First-principles data

formula, space group, case, functional, result, observed
CsYS2, P63/mmc, -, HSE12s, computed lowest direct bandgap 3.789 eV, -
C2H2N2S2, Pbca, at 3 GPa, HSE06+D3(BJ), lowest Γ-point phonon frequency excluding acoustic modes (imaginary reported as negative) 39.88 1/cm, -
tetragonal CoCuLuP2, "I-4m2, tetragonal", -, PBEsol, mass per unit volume 8.869 g/cm³; mean nearest-neighbour (NN) spacing 2.382 Å; cell parameter a 3.767 Å; lattice constant c 9.482 Å; mean bond length between the Lu site and its 16 nearest neighbours 2.961 Å, -
Li2CdSiS2Se2, Fmm2, -, PBEsol, ε(0) 8.3, -
trigonal Au3In4Ni5, "P3m1, trigonal", -, r2SCAN, heat of formation -0.03 eV per atom, -
trigonal As4CaMg5, "P-3m1, trigonal", (0001) in-plane biaxial strain of +2%, PET-MAD-S 1.6 (machine-learned potential), atomic volume 22.9 Å^3/atom, -
monoclinic Ag2CuO4Ru, "P2/m, monoclinic", using the FeAg2CuO4 cell parameters, PBEsol, magnetic moment per atom 0.14 μB per atom, -
monoclinic Br4Cl2LuY, "C2, monoclinic", (001) in-plane biaxial strain of +0.75%, r2SCANh, computed E_gap 5.39 eV, -
NiAs-type TeTi, -, external pressure of 3 GPa, PBEsol, atomic volume 19.8 Å^3/atom, TeTi (P63/mmc) at ambient pressure: volume 20.34 Å³/atom (diffraction)
cubic AlCoIr, "F-43m, cubic", magnetic ordering: UUD, WC, DOS within ~0.4 eV of EF 1.072 states/eV per atom; degree of spin polarisation around EF -12.76 %; highest spin magnetic moment among all atomic sites 1.687 Bohr magnetons; energy relative to the state initialized with parallel spins 127.6 meV per Co atom, -
orthorhombic GeSiTi, "Amm2, orthorhombic", (010) in-plane biaxial strain of -0.75%, PBEsol, atomic volume 14.6 Å^3/atom, -
monoclinic C3S2Ti6, "C2/m, monoclinic", (100) in-plane biaxial strain of +2%, HSE06, computed E_gap 0.00 eV, -